Formula; Symmetry; Case; Functional; Remark; Result; expt.
rutile MgF2; -; -; PET-OMat-S (machine-learned potential); without LO-TO splitting; highest optical phonon frequency at Γ 491 1/cm; highest zone-centre phonon 515 cm⁻¹ (polarized Raman scattering at room temperature)
In2GaSb3; Cc, No. 9; -; DFT (PBE); -; min. optical phonon freq. at Γ (imag. as negative) 32.57 1/cm; -
W2MoO9; Cmmm, No. 65; -; PET-MAD-S 1.6 (machine-learned potential); -; compression modulus 167 GPa; -
Mn3Fe2O6; P1, No. 1; -; r2SCAN meta-GGA; -; magnetization M 0.0 μB per atom; -
Hf3ZrO8; Amm2, No. 38; sheared by +2.25% between the [010] and [100] axes; DFT (PBE); -; calculated electronic band gap 4.3 eV; -
ZnSiN2; R3m, No. 160; under biaxial strain of -2% in the (0001) plane; DFT-LDA; -; calculated electronic band gap 0.8 eV; -
SnPbCd2Zn4Te8; Pm, No. 6; under biaxial strain of -2.4% in the (010) plane; PET-MAD-S 1.6 (machine-learned potential); -; volume 32 Å³/atom; -
Ni2Co3Al5; P-6m2, No. 187; at the lattice parameters of Ru2Co3Al5; DFT (PBE); -; "⟨dNN⟩ 2.551 Å; Ni-site bond length averaged over the 12 nearest neighbours 2.603 Å"; -
MnFeCoNi; Pmmm, No. 47; -; DFT (PBE); -; "mass density 7.963 g cm⁻³; ⟨dNN⟩ 2.481 Å; a-axis lattice constant 2.912 Å; unit cell dimension b 4.017 Å; c lattice constant 4.072 Å; Co-site bond length averaged over the 12 nearest neighbours 2.614 Å"; -
MgCd2ZnO4; Pm, No. 6; biaxially strained by +1.6% in the (100) plane, cell otherwise fixed; DFT (PBEsol); -; electron band mass 0.13 m_e; -
NiPt; R-3m, No. 166; uniaxially strained by +2.4% along [0001]; MEAM (force field); -; volume 13 Å³/atom; -
BaAlSiH; P3m1, No. 156; under biaxial strain of -0.5% in the (0001) plane; revPBE; -; calculated electronic band gap 0.8 eV; -
CoNi2Cu3Sn2; Pm, No. 6; ε = +3% along [100], all other strain components zero; DFT (PBEsol); -; "mean density of states in a window of roughly ±0.2 eV centred on EF 0.624 states/eV per atom; strain energy per atom 6.862 meV/atom; tension-positive uniaxial stress 5.619 GPa"; -
Hg2ClI; I4mm, No. 107; uniaxially strained by +2% along [110]; r2SCAN+D3(BJ); -; volume 33 Å³/atom; -
MgPbO3; R-3, No. 148; under 5 GPa; PW91; doubtful: it includes the strain energy of another functional's geometry; enthalpy difference with respect to the R3c structure 27.57 meV/atom; -
ScGe2SbSe5; P3m1, No. 156; uniaxially strained by -1.5% along [1-100]; HSE06 hybrid DFT; -; calculated min. direct gap 0.978 eV; -